| Formula | Symmetry | System | Functional | Remark | Volume [Å³/atom] | lab value |
|---|---|---|---|---|---|---|
| HgTe | F-43m | -0.8% uniaxial strain along [110] | LDA | - | 33.9 | unstrained HgTe (F-43m): volume = 33.50 Å³/atom (diffraction) |
| w-BAs | - | -1.2% biaxial strain in the (0001) plane | MACE-MPA-0 (machine-learned potential) | - | 13.8 | unstrained BAs (F-43m): volume = 13.63 Å³/atom (diffraction) |
| NaBTe2 | Amm2 | - | MACE-MPA-0 (machine-learned potential) | doubtful: it relaxed to a cell whose proportions differ from the given one's by over 8% | 31.4 | - |
| CdI2-type FeBr2 | - | - | rev-vdW-DF2 | - | 24.3 | volume = 25.63 Å³/atom (293 K, diffraction) |
| Hf2S3O | P21 | -2.4% biaxial strain in the (100) plane | PET-MAD-S 1.6 (machine-learned potential) | - | 18.3 | - |
| B1 KBr | - | - | r²SCAN | - | 36.0 | volume = 35.94 Å³/atom (diffraction) |
| PtSnS4 | P3m1 | -2.4% uniaxial strain along [11-20] | PBE+D3(BJ) | - | 20.3 | - |
| AlLiTe2 | I-42d | - | PBEsol | - | 29.5 | - |
| Zr2W3Hf3C4 | P3m1 | +1.2% biaxial strain in the (0001) plane | PET-MAD-S 1.6 (machine-learned potential) | - | 15.1 | - |
| beta-LiAl | Fd-3m | at 12 GPa | PBE | - | 13.5 | - |
| 1T-SnSSe | - | - | r2SCAN+D3(BJ) | doubtful | 24.6 | - |
| BiNaTe2 | P4/mmm | - | r²SCAN | - | 31.7 | - |
| ScGa2InN4 | P3m1 | +1% uniaxial strain along [0001] | CHGNet 0.3.0 (machine-learned potential) | - | 13.5 | - |
| Pd2Pt4GeSi2 | Immm | -1.5% uniaxial strain along [010] | PET-OMat-S (machine-learned potential) | - | 16.1 | - |
| In6Se7 | P21/m | -0.75% biaxial strain in the (100) plane | PBEsol | - | 25.1 | unstrained In6Se7 (P21): volume = 25.55 Å³/atom (diffraction) |
| As | Im-3m | - | AM05 | - | 17.9 | As (R-3m): volume = 21.30 Å³/atom (4 K, diffraction) |
| Ti2CaSr2O7 | I4mm | - | PBE | - | 12.9 | - |
| C3Si | R3m | - | optB88-vdW | - | 8.2 | - |
| NiCuCaP2 | I-4m2 | - | MACE-MPA-0 (machine-learned potential) | - | 15.0 | - |
| NaSi | Pm-3m | - | PET-MAD-S 1.6 (machine-learned potential) | - | 20.4 | NaSi (C2/c): volume = 24.23 Å³/atom (293 K, diffraction) |
| NbCrCSi | R3m | - | PET-OMat-S (machine-learned potential) | - | 12.7 | - |
| PtGa2 | P4/mmm | - | PET-MAD-S 1.6 (machine-learned potential) | - | 16.8 | PtGa2 (Fm-3m): volume = 17.21 Å³/atom (diffraction) |
| Li2I3 | R-3c | at 4 GPa | PBEsol | - | 24.8 | - |
| Ti3Sr2BaO9 | P-3m1 | +0.75% biaxial strain in the (0001) plane | PBEsol | - | 12.2 | - |
| willemite-II Si3N4 | I-43d | -1% biaxial strain in the (111) plane | PBE | - | 9.6 | unstrained Si3N4 (P63/m): volume = 10.39 Å³/atom (200 K, diffraction) |
| NiNb | R-3m | - | PBEsol | - | 14.2 | - |
| ZrBaO2F2 | R3m | - | PBE | - | 15.0 | - |
| MoWO6 | Pmm2 | at 10 GPa | PET-MAD-S 1.6 (machine-learned potential) | - | 13.1 | - |
| SnGaFe6 | P-6m2 | at 5 GPa | PET-OMat-S (machine-learned potential) | - | 12.5 | - |
| MgPbZnS3 | Imm2 | - | PBE | - | 20.8 | - |
| Ru | - | - | RPBE | - | 14.0 | volume = 13.57 Å³/atom (diffraction) |
| TaZrTe4 | P-3m1 | -1.5% uniaxial strain along [11-20] | LDA | - | 25.7 | - |